B3LYP predicts that dwornikite (NiSO₄·H₂O) has a second-order elastic constant C33 of 89.5 GPa, a second-order elastic constant C44 of 33.5 GPa and a second-order elastic constant C66 of 37.0 GPa. r²SCAN+rVV10 gives CdCl2-type NiCl₂ in R3̄m, rhombohedral (remark: in its own antiferromagnetic order) a magnetic moment of 0.00 Bohr magnetons per atom. r2SCAN predicts that NbF₅ in C2/m, monoclinic has a V/N of 14.4 Å^3/atom. Measurements on it find a volume of 14.72 Å³/atom (diffraction). revTPSS predicts that A15 Cr₃Si has a V/N of 11.2 Å^3/atom. When it is measured, the volume is 11.81 Å³/atom (diffraction). r²SCAN0 predicts that Sm₄GaSbS₉ in Aea2, orthorhombic (remark: 4f levels left out) has a theoretical E_gap of 4.02 eV. Experimentally, it has a band gap of 2.23 eV (orthorhombic). G0W0@r²SCAN predicts that Ba2BiInS5 in Cmc21 (on the r2SCAN+rVV10 structure) has a theoretical E_gap of 2.59 eV. Experiment gives it a band gap of 1.55 eV. optB86b-vdW predicts that MgAgAs-type ErPdSb has a G (polycrystalline average) of 46.9 GPa, an effective isotropic Young modulus Y of 122 GPa, an isotropic Poisson's ratio of 0.295, a second-order elastic constant C11 of 154 GPa, a second-order elastic constant C12 of 70.8 GPa and a second-order elastic constant C13 of 70.8 GPa. In experiments on it, the Young's modulus is 123 GPa (half-Heusler, polycrystal, PEM). r2SCAN predicts that Ca₄GdO(BO₃)₃ in Cm, monoclinic has a V/N of 12.5 Å^3/atom. Experiment gives Ca4GdO(BO3)3 (Cm) a volume of 12.49 Å³/atom (diffraction). vdW-DF-cx gives YbFe2O4 in R-3m (remark: in its own antiferromagnetic order) a magnetic moment of 0.00 Bohr magnetons per atom. revPBE+D3 predicts that GdRh₂ in Fd3̄m, cubic has a m_spin(Gd) of 6.98 μ_B. RPBE gives SbSeI in Pnma, orthorhombic (remark: it relaxed far from the starting structure; the highest of several in any direction) a LO(Γ) frequency of 228 cm-1. HSE06 gives CeCu₂Si₂ in I4/mmm, tetragonal a V/N of 16.8 Å^3/atom. Experimentally, it has a volume of 16.59 Å³/atom (198 K, diffraction). r2SCAN gives C15 ZrMo2 in Fd-3m a length of lattice vector a of 7.592 Å. As measured, it has a = 7.59 Å (MgCu2 type, as-cast alloy). rev-vdW-DF2 gives half-Heusler GdPdBi a G (polycrystalline average) of 36.5 GPa, an effective isotropic Young modulus Y of 95.1 GPa, an isotropic Poisson's ratio of 0.303, a second-order elastic constant C11 of 129 GPa, a second-order elastic constant C12 of 55.7 GPa and a second-order elastic constant C13 of 55.7 GPa. Measurements on it find a Young's modulus of 102 GPa (half-Heusler, polycrystal, spark plasma sintered, PEM). vdW-DF3-opt2 predicts that EuCdGeSe₄ in Ama2, orthorhombic has a formation energy from the elements of -0.87 eV atom⁻¹. r²SCAN+D4 gives CuAl₂O₄ spinel a V/N of 9.2 Å^3/atom. Measurements on CuAl2O4 (Fd-3m) find a volume of 9.33 Å³/atom (diffraction).